CoSbO₄ (1 1 0) (space group Imma), d_slab = 6.3 Å by PET-MAD-S 1.6 (machine-learned potential) => surface energy σ 1.22 J/m²
MnPd₂Li (space group Fm3̄m) by SevenNet-0 (machine-learned potential) => enthalpy of formation -0.36 eV atom⁻¹
zinc-blende GaP (1 1 0) (space group F4̄3m), d_slab = 3.8 Å by GGA-PBEsol => E_vac − E_CBM 3.82 eV [measured: electron affinity = 3.74 eV ((110) face, photoemission ionisation energy less the band gap)]
ordered Mg₀.₅Zn₀.₅O (112̄0) (space group P3m1), d_slab = 6.6 Å by PBE+D3(BJ) => VBM depth below vacuum 5.83 eV
wurtzite ZnTe (112̄0) (space group P6₃mc), d_slab = 6.4 Å by HSE06@PBE => VBM depth below vacuum 5.94 eV [measured: ZnTe (F-43m): ionisation energy = 5.79 eV]
BaSrHf₂O₆ (space group I4̄2m) by GGA-PBE => cell volume per atom 14.5 Å³ per atom
ScCu₃In₂O₆ (space group C2/m), neutral V_In center, supercell of 36 atoms by r2SCAN meta-GGA => total magnetic moment per cell 3 Bohr magnetons, maximum local spin moment 0.286 Bohr magnetons
NaCl-type ScAs, neutral Fᵢ center, supercell of 32 atoms by GGA-PBEsol => maximum displacement of a host atom from its unrelaxed position 0.262 Å
BaScO2I (space group Cmcm), (100) surface, 9.1 Å film by r2SCAN+D3(BJ)-ATM => computed lowest direct band-gap energy E_dir 0.576 eV
Mg₂AsCl (space group R3̄m) by GGA-PBE => lattice parameter a 4.009 Å, cell parameter along the c axis 18.97 Å, theoretical density 2.999 g/cc, mean nearest-neighbour distance 2.724 Å, avg. distance from Cl to its 6 NNs 3.002 Å
Mg₄PbP₂As₂ (space group P4/mmm), neutral Mg_Pb center, 36 atoms per supercell, pure elements as reference by revPBE+D3(BJ) (remark: doubtful: it includes the strain energy of another functional's geometry) => formation energy -0.30 eV
InAlS₃ (space group Cc) by GGA-PBEsol => me* 0.27 m₀
AgP₂BiSe₆ (space group R3̄), two-dimensional crystal, 2 layers thick by r2SCAN+D3(BJ) => VBM depth below vacuum 5.73 eV
α-Fe (0 0 1), d_slab = 5.7 Å by DFT-LDA (remark: doubtful: it includes the strain energy of another functional's geometry) => surface energy σ 3.62 J/m² [measured: Fe (δ, Im-3m): mean surface energy = 2.08 J/m² (polycrystal)]
CdHgSeTe (space group P3m1), (11-20) surface, 6.8 Å film by GGA-PBE => mean nearest-neighbour distance 2.694 Å, film thickness (nucleus to nucleus) 5.103 Å, shortest interatomic contact 2.616 Å
A15 Mo3Al (space group Pm-3n), Mn substituting for Al, 25% Mn by GGA-PBE => D(E) averaged from about 0.4 eV below to about 0.4 eV above EF 0.631 states/eV per atom, degree of spin polarisation around EF 15.77 %, total magnetic moment per cell 3.185 Bohr magnetons, maximum local spin moment 2.689 Bohr magnetons
rock-salt ZrN (space group Fm-3m), (001) surface, 11.4 Å film by optB88-vdW => D(E) averaged from about 0.2 eV below to about 0.2 eV above EF 0.349 states/eV per atom
MgHgSeTe (space group R3m), neutral Fᵢ center, 28 atoms per supercell, pure elements as reference by GGA-PBEsol => formation energy -3.45 eV
In₂Ga₂AlAs₄P (space group Cm) by GGA-PBEsol => theoretical density 4.982 g/cc, mean nearest-neighbour distance 2.457 Å, lattice parameter a 13.56 Å, cell parameter along the b axis 4.085 Å, cell parameter along the c axis 10.04 Å, ∠(a, c) of the conventional cell 119.5 degrees
In4SiGe3O14 (space group R-3m) by GGA-PBE (remark: doubtful: the cell and its end members may not have kept one structure) => enthalpy of mixing ΔH_mix from the Fd3̄m end members In₂Ge₂O₇ and In₂Si₂O₇ -0.780 meV/atom
rhombohedral Sb₂Se₃ (space group R3̄m) by PET-MAD-S 1.6+D3(BJ) (machine-learned potential) => enthalpy of formation -0.29 eV atom⁻¹ [measured: Sb2Se3 (phase not stated): formation enthalpy = -133 kJ/mol (298.15 K, derived from enthalpy of mixing at 935 K, liquid mixing calorimetry)]
LaPd2As2 (space group I4/mmm), (100) surface, 6.5 Å film by MACE-MPA-0 (machine-learned potential) => surface energy σ 0.98 J/m²
Li2BaSrB6S12 (space group P1) by PBE+D3 => me* 1.83 m₀
rock-salt NaF (space group Fm-3m) by GGA-PBE => cell volume per atom 13.0 Å³ per atom [measured: volume = 12.49 Å³/atom (341 K, diffraction)]
CuCrS₂ (space group R3m), neutral Cu_Cr center, 28 atoms per supercell, pure elements as reference by GGA-PBEsol => formation energy 1.34 eV
Ti₅C₂N₃ (0 1 0) (space group Immm), d_slab = 6.4 Å by GGA-PBE => surface energy σ 1.35 J/m²
CoAuIn₂Al₂ (space group R3̄m) by GGA-PBEsol (remark: doubtful: it includes the strain energy of another functional's geometry) => enthalpy of formation -0.20 eV atom⁻¹
BaPbSn₂S₄ (0 1 0) (space group C2/m), d_slab = 8.4 Å by GGA-PBEsol => computed lowest direct band-gap energy E_dir 1.510 eV
MoSeTe (space group Pm), two-dimensional crystal, 1-layer by PBE+D3(BJ) => enthalpy of formation -0.36 eV atom⁻¹
Cs₂SnCl₃I₃ (space group Fmm2) by GGA-PBE => cell volume per atom 42.6 Å³ per atom
BiBr₃ (space group P3̄1m), two-dimensional crystal, 1-layer by MACE-MPA-0+D3(BJ) (machine-learned potential) => cleavage energy 0.14 J/m²
Ta (space group Im3̄m) by RPBE => D(E) averaged from about 0.2 eV below to about 0.2 eV above EF 1.288 states/eV per atom, Fermi velocity averaged over the Fermi surface 6.140 10⁵ m/s